Calculated properties

PW91 gives CdZnSe2 (R3m) (+3% (0001) biaxial strain) a calculated band gap of 0.7 eV. In experiments on unstrained CdZnSe2 (alloy, F-43m), the band gap is 2.1 eV (experimental value quoted from Adachi's 2009 compilation).
LDA gives ScCu2GaO4 (P-3m1) (under uniaxial strain of -0.8% in the [0001] direction) a calculated band gap of 1.0 eV.
PBE gives HfZrNb2N4 (P2/m) (-0.8% (001) biaxial strain) a calculated band gap of 0.0 eV.
HSE06@PBE gives IrHf2TaO8 (Cmm2) a calculated band gap of 2.4 eV.
PBEsol+D3(BJ) predicts that AsI3 (R-3) (under uniaxial strain of -1% in the [1-100] direction) has a calculated band gap of 2.1 eV. Experimentally, unstrained AsI3 (R-3) has a band gap of 2.08 eV (293 K, indirect, optical absorption).
HSE06@PBE predicts that Cs3NbO8 (I-42m) has a calculated band gap of 5.1 eV.
LDA gives YScIn2N4 (Cm) (-2% (100) biaxial strain) a calculated band gap of 1.3 eV.
HSE06 predicts that a 2D sheet of SnS2 has a calculated band gap of 1.6 eV.